Calculated properties

crystal, space group, system, method, average volume per atom [A^3/atom], measured
wurtzite GaN, P63mc, +2% uniaxial strain along [0001], PBEsol, 11.5, unstrained GaN (P63mc): volume 11.52 Å³/atom (diffraction)
WZ gallium(III) arsenide, -, +1.2% biaxial strain in the (0001) plane, PET-OMat-S+D3(BJ) (machine-learned potential), 23.4, unstrained GaAs (F-43m): volume 22.59 Å³/atom (diffraction)
Cd2GeSiO6, R3, +0.8% uniaxial strain along [0001], PET-OMat-S (machine-learned potential), 11.4, -
ZnMgO2, P4/mmm, +3% biaxial strain in the (001) plane, PBEsol, 9.9, -
InAlN2, Pna21, -, PET-OMAD-S (machine-learned potential), 12.7, -
elpasolite BiKRb2F6, -, -, PET-OMat-S (machine-learned potential), 22.4, volume 20.56 Å³/atom (diffraction)
In6GeS, P-6m2, -, MACE-MPA-0 (machine-learned potential), 31.0, -
MgSnGe2N4, Cm, +1.2% biaxial strain in the (001) plane, PBEsol, 13.5, -
rock-salt LiCl, Fm-3m, at 1.5 GPa, CHGNet 0.3.0 (machine-learned potential), 16.5, LiCl (Fm-3m) at ambient pressure: volume 17.00 Å³/atom (diffraction)
Ba2CaWS6, I4/m, -1% biaxial strain in the (001) plane, PBEsol, 23.9, -
B2 ErMg, -, -, MACE-MPA-0 (machine-learned potential), 26.7, volume 26.49 Å³/atom (diffraction)
Al4Cu3Ti7, P4mm, -2% biaxial strain in the (001) plane, MACE-MPA-0 (machine-learned potential), 15.2, -